{"compound": "KRbSnCl6", "space_group": "P3m1", "method": "PET-MAD-S 1.6 (machine-learned potential)", "volume [Å³/atom]": 28.9}
{"compound": "B4NAs2Sb", "space_group": "I-42m", "system": "at 0.5 gigapascals", "method": "DFT-PBEsol", "volume [Å³/atom]": 12.0}
{"compound": "Pt2PdCu3", "space_group": "P4/mmm", "method": "HISS", "volume [Å³/atom]": 13.5}
{"compound": "Ga2AlBP4", "space_group": "R3m", "system": "-1.5% biaxial strain in the (11-20) plane", "method": "PET-OMat-S (machine-learned potential)", "volume [Å³/atom]": 18.1}
{"compound": "Mn3PdAs", "space_group": "P-4m2", "method": "DFT-HSE06", "volume [Å³/atom]": 21.4}
{"compound": "Ba2Zn2SnAs", "space_group": "P-6m2", "method": "AM05", "volume [Å³/atom]": 28.5}
{"compound": "Be2Hg2SeS3", "space_group": "Pm", "method": "optPBE-vdW", "volume [Å³/atom]": 20.9}
{"compound": "ordered HgS0.75Se0.25", "space_group": "I4/mmm", "method": "r2SCAN+SOC", "volume [Å³/atom]": 21.5}
{"compound": "Sn3Pb5", "space_group": "P-43m", "method": "DFT-r2SCAN", "volume [Å³/atom]": 39.5}
{"compound": "BaMn2Bi2", "space_group": "I4/mmm", "method": "MACE-MPA-0 (machine-learned potential)", "volume [Å³/atom]": 28.0}
{"compound": "NiSnSeS2", "space_group": "C2/m", "method": "rVV10", "volume [Å³/atom]": 23.9}
{"compound": "CsLiZrF6", "space_group": "P312", "method": "DFT (LDA)", "volume [Å³/atom]": 17.2}
{"compound": "HfCrAg", "space_group": "P4/nmm", "method": "HSE03", "volume [Å³/atom]": 16.8}
{"compound": "AgZn2I5", "space_group": "P1", "system": "at 4.5 gigapascals", "method": "DFT-PBEsol", "volume [Å³/atom]": 28.9}
{"compound": "YCuS2", "space_group": "P2/m", "lab value": "YCuS2 (Pnma): volume 21.06 Å³/atom (diffraction)", "method": "PET-OMAD-S (machine-learned potential)", "volume [Å³/atom]": 19.7}
{"compound": "Rb2ZrCl6", "space_group": "R-3", "lab value": "Rb2ZrCl6 (Fm-3m): volume 29.29 Å³/atom (diffraction)", "method": "r2SCAN+D3(BJ)", "volume [Å³/atom]": 28.5}
{"compound": "ordered TiPtGe0.5Sn0.5", "space_group": "R3m", "method": "DFT-r2SCAN", "volume [Å³/atom]": 18.7}
{"compound": "ordered Mg0.4Zn0.6Te", "space_group": "I-4m2", "method": "MACE-MPA-0 (machine-learned potential)", "volume [Å³/atom]": 31.7}
{"compound": "SrLa2Te2F4", "space_group": "I4/mmm", "method": "PBEsol+D3(BJ)", "volume [Å³/atom]": 19.9}
{"compound": "BaMg3La2", "space_group": "P4/mmm", "method": "DFT-r2SCAN", "volume [Å³/atom]": 34.6}
{"compound": "Rb2HfCl2I4", "space_group": "C2/m", "system": "+0.5% uniaxial strain along [100]", "method": "HSEsol", "volume [Å³/atom]": 37.2}
{"compound": "InGa2Sb3", "space_group": "I-4m2", "system": "at 2 gigapascals", "method": "PET-MAD-S 1.6+D3(BJ) (machine-learned potential)", "volume [Å³/atom]": 29.2}
{"compound": "SrGaB2O6", "space_group": "R-3", "system": "+0.5% biaxial strain in the (0001) plane", "method": "DFT-PBEsol", "volume [Å³/atom]": 11.3}
{"compound": "FeCoGa2", "space_group": "C2/m", "method": "SevenNet-l3i5 (machine-learned potential)", "volume [Å³/atom]": 12.3}
{"compound": "ScHfP2", "space_group": "I41/amd", "method": "DFT-r2SCAN", "volume [Å³/atom]": 18.2}
{"compound": "Hf2SnSb3", "space_group": "P-4m2", "method": "DFT-PBEsol", "volume [Å³/atom]": 23.1}
{"compound": "zinc-blende AlP", "method": "WC", "volume [Å³/atom]": 20.5}
{"compound": "Ag2Cu5", "space_group": "I4/mmm", "method": "MACE-MPA-0 (machine-learned potential)", "volume [Å³/atom]": 13.8}
{"compound": "Cs2Rb2BeAsP", "space_group": "R3m", "system": "+0.75% biaxial strain parallel to (0001)", "method": "DFT-PBEsol", "volume [Å³/atom]": 38.6}
{"compound": "ordered RbGaSi0.5Ge0.5", "space_group": "P-6m2", "method": "BEEF-vdW", "volume [Å³/atom]": 31.5}
{"compound": "Ni3CuAl4", "space_group": "P4/mmm", "method": "DFT-HSE06", "volume [Å³/atom]": 12.1}
{"compound": "SrNb2Pt2", "space_group": "I4/mmm", "method": "DFT-r2SCAN", "volume [Å³/atom]": 21.7}